We ran PBE+D3 on InSb2Se4Br (C2/m) and found that its formation energy is -0.4 eV/atom.
We ran revTPSS on Na2O2 (P-62m) and found that its formation energy is -1.1 eV/atom. In the lab, Na2O2 (P-62m) shows a formation enthalpy of -510.9 kJ/mol (298 K).
We ran rev-vdW-DF2 on double perovskite Ba$_2$ZnWO$_6$ and found that its formation energy is -2.6 eV/atom.
We ran PBEsol on Tl$_2$Ba$_2$CaCu$_2$O$_8$ (I4/mmm, No. 139) and found that its formation energy is -1.6 eV/atom.
When lacunar spinel GaV4Se8 (F-43m) is calculated with optB86b-vdW, the formation energy is -0.7 eV/atom.
We ran revPBE on AlN (F-43m) and found that its formation energy is -1.2 eV/atom. As measured, AlN (hexagonal, P63mc) has a formation enthalpy of -318.6 kJ/mol.
We ran B3LYP on LuNiSi$_3$ (Cmmm, No. 65) and found that its formation energy is -0.5 eV/atom.
We ran RPBE on ScCl$_3$ (R$\bar{3}$, No. 148) and found that its formation energy is -2.1 eV/atom. In the lab, ScCl3 (R-3) shows a formation enthalpy of -943.8 kJ/mol, or -2.445 eV/atom (298 K).
We ran HSE06+D3 on yttrium iron garnet (Y$_3$Fe$_5$O$_{12}$) and found that its formation energy is -2.6 eV/atom. In experiments on it, the formation enthalpy is -4980 kJ/mol (cubic garnet, powder, 298 K, oxide melt drop solution calorimetry).
We ran HSEsol on AlSb (F$\bar{4}$3m, No. 216) and found that its formation energy is -0.3 eV/atom. In experiments on it, the formation enthalpy is -50.2 kJ/mol (zincblende, 300 K).
When Sr$_5$Nb$_4$O$_{15}$ (P$\bar{3}$c1, No. 165) is calculated with revPBE, the formation energy is -2.8 eV/atom.
When rock salt BaS is calculated with r²SCAN0, the formation energy is -2.5 eV/atom. Measurements on it find a formation enthalpy of -443.5 kJ/mol (NaCl type, 298 K).
When Be$_3$Mn$_4$Si$_3$O$_{12}$S (P$\bar{4}$3n, No. 218) is calculated with PBEsol, the formation energy is -2.2 eV/atom.
When Tl$_2$Hg$_3$S$_4$ (C2/c, No. 15) is calculated with r²SCAN+D4, the formation energy is -0.3 eV/atom.
We ran PBEsol on HfAu$_2$ (I4/mmm, No. 139) and found that its formation energy is -0.6 eV/atom.
We ran revPBE on Fe$_2$MnGa (Fm$\bar{3}$m, No. 225) and found that its formation energy is 0.0 eV/atom.